First-principles data

At the HSE06 level, trigonal C₄SiTi₂V (P3m1, #156) (-1.5% axial strain along [11-20] at fixed cross-section) shows a calculated band gap of 0.0 eV. According to PBEsol, trigonal AgNaS₂Zn (P3m1, #156) has a volume of 20 Å³ per atom. At the PBEsol level, rhombohedral B₂BaO₆Y (R-3, #148) shows a lowest optical phonon at the zone centre (negative if imaginary) of 41.98 cm⁻¹. At the r2SCAN level, monoclinic AlCa₃Ga₂NbO₁₄Si₂ (C2, #5) (+1% axial strain along [100] at fixed cross-section) shows a lowest optical phonon at the zone centre (negative if imaginary) of 58.18 cm⁻¹, a mean electronic relative permittivity of 3.281 and a long-wavelength refractive index (mean over directions) of 1.811. According to Hartree-Fock, rhombohedral Al₄InP₅ (R3m, #160) has a volume of 22 Å³ per atom. According to PBEsol, trigonal HgMgTe₄Zn₂ (P3m1, #156) (ε_biax = -2% in the (0001) plane) (remark: without LO-TO splitting) has a highest zone-center phonon of 282 cm⁻¹. According to PBEsol, orthorhombic MoNbPtRu (Pmmm, #47) has a Poisson's ratio (Hill average) of 0.289, a longitudinal speed of sound in a polycrystal of 5.897 km/s, a transverse speed of sound in a polycrystal of 3.211 km/s and an elastic Debye temperature of 431.8 K. According to HISS, monoclinic Cu₄K₂LiNaSe₄ (C2/m, #12) has a bulk modulus of 41 GPa. At the HSE06 level, Mg2Hg2S3Se (R3m) shows a volume of 25 Å³ per atom. According to r2SCAN, rhombohedral AgI₆LaNa₂ (R3, #146) (cell parameters taken from KNa₂LaI₆) has a calculated band gap of 3.3 eV. At the WC level, Ti2CuAl9 (P-3m1) shows a density of states within about 0.4 eV of the Fermi level of 0.421 states/eV per atom. At the PBEsol on HSE06 bands with spin–orbit coupling level, trigonal Ge₅Si (P3m1, #156) shows an electron mobility at 300 K (mean over directions) of 1212 cm²/(V s), an electron mobility at 300 K (in the basal plane) of 1229 cm²/(V s), an electron mobility at 300 K (along c) of 1179 cm²/(V s), an electron mobility at 300 K (along the stress) of 1179 cm²/(V s) and an electron mobility at 300 K (across the stress, on average) of 1229 cm²/(V s). According to PBEsol, tetragonal BeHg₂MgTe₄ (I-4, #82) (remark: without LO-TO splitting) has a highest zone-center phonon of 437 cm⁻¹. At the TASK level, rhombohedral GePt₂SiTi₂ (R3m, #160) shows a hole mass (harmonic mean over directions) of 0.641 m_e. At the HSE06 level, hexagonal zinc telluride (P6₃mc, #186) (ε_biax = -2.4% in the (10-10) plane) shows a calculated band gap of 2.2 eV. Measurements on ZnTe (P63mc) find a band gap of 2.3 eV (nanostructure, micro-photoluminescence of single nanowires at room temperature). At the r2SCAN level, orthorhombic Al₄GaN₅ (Immm, #71) (ε_biax = -3.6% in the (001) plane) shows a longest distance from Ga to its first shell of neighbours of 2.064 Å and a strain normal to the (001) plane of 1.313 %. According to PBEsol, Zr2ZnIn (Pmmm) has a volume of 20 Å³ per atom. At the LDA level, orthorhombic Au₂BrCs₃ (Immm, #71) shows an electron effective mass of 0.45 electron masses. At the PBEsol level, Ca2AlTaO6 (Fm-3m) (remark: without LO-TO splitting) shows a highest zone-center phonon of 910 cm⁻¹. At the PBEsol level, monoclinic BiLaNa₂S₄ (P2/m, #10) (+1% uniaxial strain parallel to [100]) shows an energy relative to the unstrained cell of 0.341 meV/atom and a uniaxial stress, positive in tension of 0.451 GPa. At the r2SCAN level, tetragonal Mg₂SeTe (I-42d, #122) shows a lowest optical phonon at the zone centre (negative if imaginary) of 67.61 cm⁻¹, a mean electronic relative permittivity of 4.666, a long-wavelength refractive index (mean over directions) of 2.160 and a birefringence (extraordinary less ordinary index) of 0.003. At the r²SCAN+rVV10 level, tetragonal Ga₂SeSi (I-42d, #122) (cell parameters taken from Ga₂SiTe) shows a calculated band gap of 0.8 eV. At the LDA level, In4NP2As (R3m) (remark: doubtful: it includes the strain energy of another functional's geometry) shows a formation energy of -0.1 eV per atom. According to PBEsol+D3(BJ), monoclinic AlB₃Ga₂N₂P₄ (Cm, #8) (remark: doubtful: the gap is so narrow that the bands may be crossed or inverted) has a calculated band gap of 0.1 eV. According to SevenNet-0+D3(BJ) (machine-learned potential), rhombohedral MgO₆S₂ (R3, #146) has a lowest optical phonon at the zone centre (negative if imaginary) of 114.6 cm⁻¹. At the HSE12s level, ScIn2Al (P4/mmm) (remark: doubtful) shows a mean Fermi velocity of 5.334 10⁵ m/s. According to PBEsol, tetragonal AlBe₂CuTe₄ (I-42m, #121) has a calculated smallest direct gap of 1.595 eV. According to PBEsol+DMFT, tetragonal Al₃Fe₂Ru (P4/mmm, #123) has a largest lasting moment of a d shell in the paramagnet of 0.690 μB, a largest instantaneous moment of a d shell of 1.778 μB and a mass enhancement of the quasiparticles of 1.759. At the r2SCAN level, orthorhombic AsSbSnZn (I2₁2₁2₁, #24) shows a volume of 28 Å³ per atom. According to r2SCAN, tetragonal Cu₆IrRh (P4/mmm, #123) has a phonon-limited resistivity at 300 K of 12 μΩ cm. At the r2SCAN level, tetragonal CoLi₂O₂S₂Sr₂ (I4/mmm, #139) (remark: doubtful: the cell isn't fully relaxed) shows a density of states within about 0.2 eV of the Fermi level of 0.071 states/eV per atom, a spin polarisation near the Fermi level of -36.43 % and a largest spin moment on one atom of 2.322 μB. According to vdW-DF2, tetragonal S₂Ta₃ (I4/mmm, #139) has a lowest optical phonon at the zone centre (negative if imaginary) of 54.79 cm⁻¹.